Within PET-OMAD-S+D3(BJ) (machine-learned potential), CaMgCl4 (space group C2/m, monoclinic) (uniaxially strained by +2% along [010]) (remark: without LO-TO splitting) is found to have an ω_max(Γ) of 323 cm^-1.
Within GFN1-xTB (tight binding), ordered AlP0.25As0.75 (space group R3m, rhombohedral) (remark: without LO-TO splitting) is found to have an ω_max(Γ) of 415 cm^-1.
Within PET-OMAD-S (machine-learned potential), Ru5Pt (space group P-6m2, hexagonal) (remark: without LO-TO splitting) is found to have an ω_max(Γ) of 264 cm^-1.
When Si0.5Ge0.5 (diamond-type random alloy, Fd-3m) is measured, the highest zone-centre phonon is 490 cm⁻¹ (film, 300 K, Raman scattering). ordered Si0.5Ge0.5 (space group P3m1, trigonal) (uniaxially strained by +2.4% along [11-20]) was studied in Tersoff (force field) (remark: without LO-TO splitting), where its ω_max(Γ) equals 500 cm^-1.